WMoS4, nanosheet, strained +0.75% along both in-plane axes; LDA (VWN); computed band gap Eg: 1.74 eV
LaFeO3 in #167, initialized in the R3c phase; PBEsol; total magnetic moment per atom: 0.61 μB per atom [observed: LaFeO3 (orthorhombic perovskite, Pnma): saturation moment per atom 0.0088 μB (single crystal, in a saturating field, weak ferromagnetic moment of canted antiferromagnet)]
HgZn4S5 in #160, -0.5% [1-100] uniaxial strain; PBEsol; cell volume per atom: 20.3 Å3/atom
MgCd2SSe2 in #44; PET-OMat-S (machine-learned potential); bulk elastic modulus: 47 GPa
bronze-phase TiO2, [010] axis strained by -3%, remaining dimensions unchanged; r2SCAN; computed min. direct gap: 3.570 eV [observed: unstrained TiO2 (anatase, I41/amd): smallest direct gap 3.98 eV (experiment quoted from earlier work)]
BiSbSeTe2, sheet, +3.2% uniaxial strain in its plane, at right angles to a shortest lattice vector, other dimensions held; MACE-MPA-0 (machine-learned potential) (remark: without LO-TO splitting); highest-frequency Γ mode without LO–TO splitting: 188 cm⁻¹
BaPbSn2O6 in #123, P4/mmm-type order, 67% pairs of dissimilar atoms; PBE; energy relative to the ordered Fm-3m structure: 1.531 meV per atom
W3MoSe8 in #44, -1% isotropic strain within the (001) plane; GFN1-xTB (tight binding) (remark: doubtful); me*: 0.65 mₑ